DFT results

gamma-titanium aluminide (space group #123)
functional: GGA-PBE
bulk modulus B0: 114 GPa
expt.: TiAl (γ, P4/mmm): bulk modulus 110 GPa (298 K)

monoclinic CuVAsO6 (space group #9)
functional: SevenNet-l3i5 (machine-learned potential)
bulk modulus B0: 53 GPa

tetragonal Pb2TiSnO6 (space group #123)
functional: GGA-PBEsol
bulk modulus B0: 176 GPa

Al3P2As (space group Imm2)
functional: r²SCAN
bulk modulus B0: 86 GPa

tetragonal Ga2AlP2As (space group #119), lattice parameters set to In2AlP2As values
functional: GGA-PBEsol
bulk modulus B0: 38 GPa

NaCl-type silver(I) chloride
functional: GGA-PBEsol
bulk modulus B0: 57 GPa
expt.: bulk modulus 44.19 GPa (rock salt, single crystal, 293 K, adiabatic, ultrasonic pulse)

orthorhombic Mo4Ag (space group #69)
functional: EAM (force field)
bulk modulus B0: 197 GPa

bct tin (space group #139)
functional: GGA-PBEsol
bulk modulus B0: 56 GPa
expt.: bulk modulus 56.65 GPa (body-centered tetragonal, high-pressure phase, extrapolated to zero pressure, diamond anvil XRD)

trigonal Sn3SiS2Se6 (space group #164)
functional: PET-OMAD-S+D3(BJ) (machine-learned potential)
bulk modulus B0: 46 GPa

InGaO3 (space group R32)
functional: GGA-PBEsol
bulk modulus B0: 190 GPa

tetragonal HfMoN (space group #119)
functional: PET-OMAD-S (machine-learned potential)
bulk modulus B0: 217 GPa

cubic SrCaMn2O6 (space group #225)
functional: MACE-MPA-0 (machine-learned potential)
remark: not the ground state
bulk modulus B0: 133 GPa

trigonal Cd2BeSeTe2 (space group #156)
functional: GGA-PBE
bulk modulus B0: 43 GPa

orthorhombic YAlO3 (yttrium orthoaluminate) (space group #74)
functional: SevenNet-0 (machine-learned potential)
bulk modulus B0: 182 GPa
expt.: YAlO3 (Pnma): bulk modulus 192 GPa (isothermal equation of state from diffraction to 8.8 GPa)

cubic STO (space group #221), 4.5 GPa
functional: rVV10
bulk modulus B0: 194 GPa
expt.: SrTiO3 (Pm-3m) at ambient pressure: bulk modulus 176 GPa (298 K, isothermal)

monoclinic HfGe4SiN8 (space group #12)
functional: PET-OMat-S (machine-learned potential)
bulk modulus B0: 202 GPa